DFT results

With RPBE, we obtain for FeNiGe₂O₆ [#148] (remark: not the ground state) a computed band gap of 0.00 eV. With r²SCAN, we obtain for Cd3S2Te [P3m1] an elastic stiffness coefficient c33 of 85.43 GPa, an elastic stiffness coefficient c44 of 12.83 GPa, a Poisson's ratio from the Hill-averaged bulk and shear moduli of 0.362, a longitudinal wave velocity of the polycrystalline aggregate of 3.760 km s⁻¹, a transverse elastic wave velocity in the polycrystal of 1.750 km s⁻¹ and a Debye temperature Θ_D from the average sound velocity of 192.5 K. Calculations on WMoS4 [P-6m2] (+2% uniaxial strain along [1-100]) with PBE+D3(BJ) yield an a of 3.195 Å, a cell length c of 12.07 Å, a density of 6.429 g/cm3, a mean distance to the closest neighbouring atom of 2.403 Å, a d_min(W–first shell) of 2.407 Å and a first-shell W bond distance (max.) of 2.423 Å. With MACE-MPA-0 (machine-learned potential), we obtain for KSe₃I [#160] a volume of 38.9 A^3/atom. With PBE, we obtain for Hf₂ZrNiSi₄ [#6] an electronic DOS in a window of about ±0.2 eV centered on the Fermi energy of 0.523 states/eV per atom. With r²SCAN, we obtain for GdScO3 [Pnma] (+0.8% uniaxial strain along [010]) a magnetization M of 1.40 μ_B/atom. With MACE-MPA-0+D3(BJ) (machine-learned potential), we obtain for Ba₃Pb₂O₇ [#139] (remark: without LO-TO splitting) an ω_max(Γ) of 550 cm-1. Calculations on Mg2SnSiO6 [R3] with rigid-ion Morse (force field) yield an elastic stiffness coefficient c44 of 51.62 GPa, a Poisson's ratio from the Hill-averaged bulk and shear moduli of 0.302, a longitudinal wave velocity of the polycrystalline aggregate of 7.478 km s⁻¹, a transverse elastic wave velocity in the polycrystal of 3.981 km s⁻¹ and a Debye temperature Θ_D from the average sound velocity of 608.3 K. Calculations on Ge₂Sb₂Se₂Te₃ [#8] ((001) in-plane biaxial strain of -1.2%) with PBEsol yield an a of 12.91 Å, a cell parameter along the b axis of 5.768 Å, a cell length c of 9.211 Å, a density of 6.248 g/cm3, a mean distance to the closest neighbouring atom of 2.734 Å and a d_min(Sb–first shell) of 2.822 Å. With PBE+D3(BJ), we obtain for HfPtSSe₃ [#156] an electronic DOS in a window of about ±0.2 eV centered on the Fermi energy of 0.108 states/eV per atom. With SevenNet-0 (machine-learned potential), we obtain for ZrSi5C6 [P3m1] (remark: without LO-TO splitting) an ω_max(Γ) of 847 cm-1. Calculations on Mn₂PBr [#187] with rev-vdW-DF2 yield an E_form of 0.14 eV/atom. Calculations on Sr₆SiGeO₂ [#51] (Pmma configuration, 67% heteroatomic pairs) with PBE yield an energy per atom referenced to the Imm2 atomic arrangement of -0.032 meV per atom. Calculations on Sr₂CaHf₃O₉ [#123] (external pressure of 4.5 GPa) with r²SCAN (remark: doubtful) yield a harmonic mean of the directional hole effective masses of 1.242 m_0. In the lab, AgCl (Fm-3m) at ambient pressure shows an electron mass of 0.43 m_e. With r2SCAN+D3(BJ), we obtain for rock-salt silver(I) chloride [#225] (external pressure of 2 GPa) a m_e* of 0.28 m_0. In the lab, ScSb (Fm-3m) shows a volume of 25.05 Å³/atom (diffraction). Calculations on rock-salt scandium antimonide [#225] with LAK yield a volume of 26.4 A^3/atom. Calculations on TaV₄N₅ [#166] (external pressure of 8 GPa) with LDA yield an electronic DOS in a window of about ±0.2 eV centered on the Fermi energy of 0.709 states/eV per atom. Calculations on spinel Y₂CdSe₄ with MACE-MPA-0 (machine-learned potential) yield an E_form of -1.54 eV/atom. With PBEsol+D3(BJ), we obtain for antifluorite potassium sulphide (remark: without LO-TO splitting) an ω_max(Γ) of 190 cm-1. With r²SCAN, we obtain for AgNiVF₆ [#150] a largest local spin magnetic moment μ_spin of 1.890 μ_B. With PBE, we obtain for Ca2Mn2N [P4/mmm] (-0.5% biaxial strain in the (001) plane) a (001) out-of-plane strain of 0.186 %. Calculations on LaCo₂GeSi [#107] with SCAN yield an electronic DOS in a window of about ±0.2 eV centered on the Fermi energy of 0.601 states/eV per atom. Calculations on CaZn₃S₄ [#156] with PBEsol yield a harmonic mean of the directional hole effective masses of 0.634 m_0. Calculations on AgInCl₄ [#12] ((100) in-plane biaxial strain of +0.75%) with PBE+D3(BJ) yield an a of 11.77 Å, a cell parameter along the b axis of 3.847 Å, a cell length c of 6.865 Å, a density of 3.987 g/cm3, a mean distance to the closest neighbouring atom of 2.566 Å and a d_min(In–first shell) of 2.480 Å. With r²SCAN, we obtain for TiMoS₃ [#11] ((001) in-plane biaxial strain of -0.75%) a volume of 16.8 A^3/atom. With PBE, we obtain for InGa₃O₆ [#8] ((010) in-plane biaxial strain of +1.5%) a m_e* of 0.19 m_0. Calculations on ZrVSe₄ [#7] with PBEsol yield a magnetization M of 0.17 μ_B/atom. Calculations on CuCd5O6 [P31m] with MACE-MPA-0 (machine-learned potential) (remark: without LO-TO splitting) yield an ω_max(Γ) of 441 cm-1. Calculations on a 2D slab of CuTe₂Cl (in-plane strain: +3.6%, biaxial) with PBE yield a conduction band minimum below the vacuum level of 4.27 eV. With LDA, we obtain for HfZrSe₄ [#65] (remark: doubtful: it includes the strain energy of another functional's geometry) a total-energy difference E − E_R3̄m of -105.1 meV per atom. Measurements on CoFe (Pm-3m) at ambient pressure find a volume of 11.66 Å³/atom (diffraction). With PBE, we obtain for B2 CoFe [#221] (external pressure of 1.5 GPa) a volume of 11.5 A^3/atom. Calculations on AgNiPdSn [#38] with r2SCAN+rVV10 (remark: doubtful: it includes the strain energy of another functional's geometry) yield an E_form of -0.18 eV/atom.